Simulation summary

| Formula | Space group | Case | Theory | Remark | Result | lab value |
|---|---|---|---|---|---|---|
| (100) Mg₂CdS₃ surface | Fdd2, no. 43 | top layer Mg₂CdS₃, then Mg₂CdS₃, from the bulk band edges | HSE | - | E_vac − E_VBM 7.04 eV | - |
| (010) DyP₅ surface | P2₁/m, no. 11 | top layer half a layer of DyP, then P | r²SCAN | - | surface energy σ 0.96 J m-2 | - |
| (211) La₂NbO₅ surface | I4/m, no. 87 | top layer O (out of 4 O), then 3 O (out of 4 O) and Nb | r²SCAN | - | outward relaxation of surface O atoms relative to the slab center 0.30 angstrom | - |
| (011̄2) Ni₃Pd₂ surface | R3̄m, no. 166 | top layer half a layer of Ni, then Ni and Pd | r²SCAN | - | surface energy σ 1.73 J m-2 | - |
| CaFe2O4-type CaGa₂O₄ | - | - | r²SCAN | - | volume per atom 10.3 A^3/atom | CaGa2O4 (P21/c): volume 13.29 Å³/atom (diffraction) |
| (100) arsenopyrite-type RuSbS surface | - | top layer Sb, then Ru, from the bulk band edges | r²SCAN | - | E_vac − E_VBM 4.95 eV | - |
| (0001) HfZr₃Ru₄ surface | R3̄m, no. 166 | top layer half a layer of Zr, then Ru, Zr, Ru and Hf | r²SCAN | - | work function Φ 3.32 eV | - |
| Sr6CaHf(BO3)6 | R-3 | O vacancy, site 18f at 0.01 0.26 0.19 | r2SCAN with HSE06 band edges | - | no. of unpaired electrons for defect charge +2 0.00; no. of unpaired electrons for defect charge 0 0.00; no. of unpaired electrons for defect charge -1 1; no. of unpaired electrons for defect charge -2 0.00 | - |
| CaRhIn | Pnma | neutral In vacancy, In-rich | r²SCAN | ends as Rh on In's site beside a vacancy of Rh | defect formation energy 2.24 eV | - |
| BaLaAuSeS2 | Cmcm | Zr on La's site, in the growth that favours it most | r2SCAN+rVV10 with HSE06 band edges | further charges may be stable | defect formation enthalpy with the Fermi energy at midgap 1.33 eV | - |
| (001) FeTa₂O₆ surface | P4₂/mnm, no. 136 | top layer half a layer of FeO₂, then Ta | r2SCAN+U | - | outward relaxation of surface Fe atoms relative to the slab center 0.09 angstrom | - |
| Hf₃ZrO₈ | P1̄, no. 2 | Al_{Zr} | r2SCAN with HSE06 band edges | - | ZPL energy for electron capture by the 0 charge state 4.33 eV; relaxation energy E_rel (electron capture, initial charge 0) 1.29 eV; average phonon energy for electron capture in charge state 0 52 meV; lower-bound estimate of the Huang–Rhys parameter S for electron trapping in charge state 0 24.9; classical ΔEb for nonradiative electron capture at charge 0 1.80 eV; PL band maximum ħω_max for radiative capture of a CBM electron in charge state 0 3.04 eV | - |
| ZrFe4P2 | P42/mnm | dilute Y solute | r²SCAN | it replaces Zr | E_sol at the solubility limit 0.50 eV; solute misfit volume 6.4 Å³ per solute atom | - |
| orthorhombic SnWO₄ | - | - | r²SCAN | - | ΔHf -2.02 eV atom⁻¹ | SnWO4 (phase not stated): formation enthalpy -1163 kJ/mol, or -2.009 eV/atom (298 K) |
| zircon-type GdVO₄ | - | diffusion of interstitial O, path: the easiest that leads in all three directions | r2SCAN on a learned potential's paths | - | activation energy for migration in all three dimensions 1.24 eV | - |
| La4SiO8 | Pnma | O vacancy, site 8d at 0.0 0.51 0.26 | DD-RSH-CAM | - | (+2/+1) double donor level above the valence band 4.84 eV; (+2/+1) double donor level below the conduction band 2.22 eV; (+1/0) donor level above the valence band 5.63 eV; (+1/0) donor level below the conduction band 1.43 eV; (0/-1) acceptor level above the valence band 6.03 eV; (0/-1) acceptor level below the conduction band 1.03 eV | - |
| (110) Sb surface | Pm3̄m, no. 221 | top layer half a layer of Sb, then Sb | r2SCAN+rVV10 | - | work function Φ 4.37 eV | Sb (rhombohedral, R-3m): work function 4.55 eV |
| AgCd₂InSe₄ | I4̄2m, no. 121 | Hᵢ, in the growth limit that most favours this defect | r2SCAN+rVV10 with HSE06 band edges | - | defect formation enthalpy with the Fermi energy at midgap 1.22 eV | - |
| (101̄1) Sr₄RhO₆ surface | R3̄c, no. 167 | top layer O, then 2 Sr | r²SCAN | - | work function Φ 2.56 eV | - |
| Ce(HPO₃)₂ | P3̄m1, no. 164 | - | r2SCAN+rVV10 | - | exfoliation energy per unit area 16.6 meV Å⁻²; energy per atom required to isolate a layer from the bulk 43 meV/atom; single-layer ionization energy (IE) 7.03 eV; E_vac − E_CBM (monolayer) 5.30 eV; out-of-plane distance between a layer's outermost nuclei 6.21 angstrom | - |
| CdS | P63mc | S on Cd's site, site 2b at 1/3 2/3 0.17 | r2SCAN+rVV10 with HSE06 band edges | - | (-1/-2) double acceptor level above the valence band 1.85 eV; (-1/-2) double acceptor level below the conduction band 0.32 eV | - |
| BaTi₂F₁₀ | C2/c, no. 15 | Hᵢ, in the growth limit that most favours this defect | r2SCAN with HSE06 band edges | - | defect formation energy ΔHD,q (q = +1, EF = EV) -3.76 eV; defect formation energy ΔHD,q (q = 0, EF = EV) 1.41 eV; defect formation energy ΔHD,q (q = -1, EF = EV) 8.16 eV | - |
| (001) BaLaAgSe₃ surface | Cmcm, no. 63 | top layer half a layer of BaAgSe, then Se | r2SCAN+rVV10 | - | surface energy σ 0.72 J m-2 | - |
| LiSbF6 | R-3 | interstitial Li, in the growth that favours it most | r2SCAN with HSE06 band edges | further charges may be stable | defect formation energy ΔHD,q (q = +1, EF = EV) -4.74 eV; defect formation energy ΔHD,q (q = 0, EF = EV) 1.73 eV | - |
| (101̄0) BaNi₉P₅ surface | P6₃/mmc, no. 194 | top layer 2 Ni, then 2 P | r²SCAN | - | work function Φ 4.62 eV | - |
| β-Si₃N₄ | - | Zn_{Si}, in the growth limit that most favours this defect | r2SCAN with HSE06 band edges | further charges may be stable | defect formation enthalpy with the Fermi energy at midgap 1.90 eV | - |
| Gd₂Mo₀.₅Ti₁.₅O₇ | I4₁/a, no. 88 | disordered solid solution | r2SCAN+U | - | average magnitude of the local Gd spin moment (atomic spheres) 6.83 μ_B; average magnitude of the local Mo spin moment (atomic spheres) 1.11 μ_B | - |
| (100) B2 YbRh surface | - | top layer half a layer of Yb, then Rh | r²SCAN | - | Yb magnetic moment (topmost sites, within atomic spheres) 0.34 μ_B | - |
| (107) anti-K2NiF4-type Ca₄Bi₂O surface | - | top layer half a layer of CaBi₂, then Ca, from the bulk band edges | r2SCAN+rVV10 | - | EA 2.48 eV | - |
| L10 MnIr | P4/mmm | dilute Mg solute | r²SCAN | it replaces Mn | E_sol at the solubility limit 0.36 eV; solute misfit volume 3.0 Å³ per solute atom | - |
| zinc-blende GaSb | F-43m | Si on Sb's site next to Te on Sb's site | HSE | - | magnetic moment (q = 0) 0 μ_B | - |
| CuAu-I-type Ga₂SbAs | - | Vac_{Ga}, in the growth limit that most favours this defect | r2SCAN+rVV10 with HSE06 band edges | further charges may be stable | defect formation enthalpy with the Fermi energy at midgap 1.72 eV | - |